Simulation summary

DFT-HSE06 gives Fe3Ta in Fm-3m, no. 225 a magnetic moment of 1.67 μB/atom. DFT-HSE06 gives carbon disulfide in P42/mnm, no. 136 (at 1 gigapascals) a computed smallest direct gap of 3.503 eV. DFT-r2SCAN gives Fe5CoGa2 in Pbam a lattice constant a of 5.157 Å, a lattice constant b of 10.32 Å, a lattice constant c of 3.628 Å, a density of 8.211 g/cm³ and a mean distance to the nearest neighbour of 2.556 Å. DFT-r2SCAN gives NiAlPt in P3m1, no. 156 a formation energy of -0.39 eV/atom. DFT-HSE06 gives AlNi2Li in P4/mmm, no. 123 a computed band gap of 0.00 eV. EAM (force field) gives CuNi3Fe2 in P4/mmm, no. 123 (-1.5% equibiaxial strain in (110)) a volume of 11.2 Å³/atom. HSE06+D3 gives C6H6BFO2 in P21/c (+2% biaxial strain in the (010) plane, other dimensions held) a computed smallest direct gap of 5.006 eV, a hole mass (harmonic mean over directions) of 3.558 m_e, an energy relative to the unstrained cell of 0.170 meV/atom and a mean in-plane stress, positive in tension of 0.607 GPa. N12 predicts that Co2Ag2Ru3 in C2/m, no. 12 (remark: doubtful: it includes the strain energy of another functional's geometry) has a formation energy of 0.38 eV/atom. HSE06+D3(BJ) gives Sn3Ta2Te10 in P-3m1, no. 164 (+3% equibiaxial strain in (0001)) a density of states within about 0.4 eV of the Fermi level of 0.338 states/eV per atom. DFT-HSE06 gives Al7N2P2As3 in Cm, no. 8 a mean distance from the Al site to its first shell of neighbours of 2.225 Å. DFT-r2SCAN gives ordered PbHgSe0.5Te1.5 in P-4m2, no. 115 a formation energy of -0.21 eV/atom. AM05 gives Li2Au2La in I4/mmm, no. 139 (+0.8% equibiaxial strain in (001)) a volume of 20.6 Å³/atom. DFT-HSE06 gives AuFe2Zr3 in P4/mmm, no. 123 a density of states within about 0.2 eV of the Fermi level of 0.421 states/eV per atom. DFT-r2SCAN gives ε1-copper germanide in Pmmn, no. 59 (+2% equibiaxial strain in (001)) a lattice constant a of 4.263 Å, a lattice constant b of 5.341 Å, a lattice constant c of 4.430 Å, a density of 8.669 g/cm³, a mean distance to the nearest neighbour of 2.552 Å and a shortest distance from Cu to its first shell of neighbours of 2.542 Å. Experiment gives Cu3Ge (Pmmn) a = 4.2 Å (on the paper's own axes). PET-MAD-S 1.6 (machine-learned potential) gives B6P5As in Cm, no. 8 (sheared by +1.12% between the [001] and [010] axes) an energy relative to the unstrained cell of 0.695 meV/atom and a shear stress of 1.701 GPa. DFT-HSE06 predicts that Ca2Ba2As2O in I4/mmm, no. 139 has a computed band gap of 1.17 eV. DFT-HSE06 gives In2ZnCu2Se5 in Cm, no. 8 a computed band gap of 0.77 eV. vdW-DF3-opt1 predicts that Al3Ag2CuY3 in P-62m, no. 189 has a density of states within about 0.2 eV of the Fermi level of 0.540 states/eV per atom. DFT-PBEsol gives Al3Ni2Ru3Ti2 in P4mm, no. 99 a density of states within about 0.2 eV of the Fermi level of 0.377 states/eV per atom. DFT-PBEsol predicts that ordered ScLaSb0.75As0.25 in Amm2, no. 38 has a volume of 25.3 Å³/atom. HSEsol predicts that K3TeO4F in P-43m, no. 215 (remark: doubtful) has a hole mass (harmonic mean over directions) of 5.019 m_e. MACE-MPA-0 (machine-learned potential) gives Pb2CoIr in P4/mmm, no. 123 a shear modulus (Hill average) of 6.94 GPa, a Young's modulus (Hill average) of 20.33 GPa, an elastic constant C11 of 115.8 GPa, an elastic constant C12 of 91.35 GPa, an elastic constant C13 of 87.96 GPa and an elastic constant C33 of 115.9 GPa. HISS predicts that GaCo2YCa in Imm2, no. 44 (remark: doubtful: it relaxed to a cell whose proportions differ from the given one's by over 8%) has a volume of 18.2 Å³/atom. DFT-HSE06 predicts that InGdSe2 in R-3m, no. 166 has a formation energy of -1.44 eV/atom.